PBE0 run on ScSbTe [I4/mmm], Se substituting for Te, 1 in 10 (remark: doubtful) finished: calculated maximum gap around the Fermi energy = 0.448 eV, calculated HOMO-LUMO gap = 0.448 eV
HSE06 run on Al2Ga3Sc3N8 [P-4, No. 81] finished: calculated maximum gap around the Fermi energy = 4.091 eV, calculated HOMO-LUMO gap = 4.091 eV
DD-PBE0 run on orthorhombic MgGeN2 [Pna21], Sn substituting for Ge, 1 in 8 finished: calculated maximum gap around the Fermi energy = 4.281 eV, calculated HOMO-LUMO gap = 4.281 eV [experiment: MgGeN2 (Pna21): band gap = 4.28 eV (film, optical transmittance)]
PBEsol run on Cu2BaGeSe4 [P3121, No. 152] finished: calculated maximum gap around the Fermi energy = 0.446 eV, calculated HOMO-LUMO gap = 0.446 eV [experiment: band gap = 1.88 eV (powder)]
MGGAC run on TaTe2Br2 [C2/m] finished: calculated maximum gap around the Fermi energy = 0.368 eV, calculated HOMO-LUMO gap = 0.000 eV
r2SCANh run on Mg3ZnSi2O8 [R-3m], S substituting for O (3-fold site), 1 in 16 finished: calculated maximum gap around the Fermi energy = 3.568 eV, calculated HOMO-LUMO gap = 3.568 eV
r2SCAN run on Na4HF3 [Pm-3m, No. 221], calcium incorporated on the sodium sublattice (next to 4 F and 2 H), 1 out of 16 finished: calculated maximum gap around the Fermi energy = 5.687 eV, calculated HOMO-LUMO gap = 0.000 eV
HSE06 run on CuH3NCl [I213, No. 199], neutral hydrogen vacancy, 48 atoms per supercell finished: calculated maximum gap around the Fermi energy = 2.232 eV, calculated HOMO-LUMO gap = 1.418 eV, cell spin magnetic moment = 1 Bohr magnetons, maximum local spin moment = 0.555 Bohr magnetons